DFT results

* monoclinic Fe<sub>2</sub>Mg<sub>2</sub>Ge<sub>2</sub>N [C2/m], +1.5% biaxial strain in the (010) plane, other dimensions held: GGA-PBEsol density of states within about 0.2 eV of the Fermi level 0.501 states/eV per atom
* rhombohedral Al<sub>2</sub>NP [R3m], at 2 GPa: r²SCAN lattice constant a 3.437 Å, lattice constant c 17.29 Å, density 2.786 g/cm³, mean distance to the nearest neighbour 2.016 Å, shortest distance from P to its first shell of neighbours 2.235 Å, longest distance from P to its first shell of neighbours 2.325 Å
* monoclinic Al<sub>5</sub>CuNi<sub>2</sub> [P2]: r²SCAN volume 13.1 Å³ per atom
* tetragonal ordered CdSe<sub>0.2</sub>Te<sub>0.8</sub> [I-4m2]: vdW-DF2 formation energy -0.45 eV per atom
* PdNi2InSb [P3m1]: HSE06 volume 16.3 Å³ per atom
* CaTaO2 [C2/m]: PET-OMat-S (machine-learned potential) bulk modulus 170 GPa
* rhombohedral ordered YP<sub>0.8</sub>Sb<sub>0.2</sub> [R-3m]: r²SCAN lattice constant a 4.060 Å, lattice constant c 50.73 Å, density 4.749 g/cm³, mean distance to the nearest neighbour 2.855 Å
* InB3N4 [Cm]: WC (remark: doubtful: it includes the strain energy of another functional's geometry) formation energy -0.72 eV per atom
* RuNi2Pt2Pd [P4/mmm], +2% biaxial strain in the (001) plane, other dimensions held: LDA net magnetic moment 0.21 μB per atom
* orthorhombic Ga<sub>3</sub>ZnTi<sub>2</sub> [Cmmm], -0.5% uniaxial strain along [100]: r²SCAN computed band gap 0.00 eV
* C5FeO5 [C2/c], +2.4% biaxial strain in the (100) plane: PET-MAD-S 1.6+D3(BJ) (machine-learned potential) volume 15.6 Å³ per atom [experiment: unstrained C5FeO5 (C2/c): volume 16.01 Å³/atom (diffraction)]
* hexagonal Ni<sub>3</sub>Sb [P6<sub>3</sub>/mmc], at 20 GPa: PET-OMat-S (machine-learned potential) volume 11.7 Å³ per atom [experiment: Ni3Sb (Pmmn) at ambient pressure: volume 13.02 Å³/atom (diffraction)]
* monoclinic Nb<sub>2</sub>VAlO<sub>8</sub> [Cm], spins alternating (001) planes: r²SCAN volume 12.3 Å³ per atom
* Na2LiCu3C6 [R32]: r²SCAN+rVV10 (remark: doubtful: it includes the strain energy of another functional's geometry) formation energy 0.31 eV per atom
* tetragonal Pt<sub>4</sub>S [P-42<sub>1</sub>c]: SevenNet-l3i5 (machine-learned potential) volume 15.6 Å³ per atom
* Nb2WHfO8 [Cmmm]: PBEsol+DMFT largest lasting moment of a d shell in the paramagnet 0.239 μB, largest instantaneous moment of a d shell 1.440 μB, mass enhancement of the quasiparticles 1.130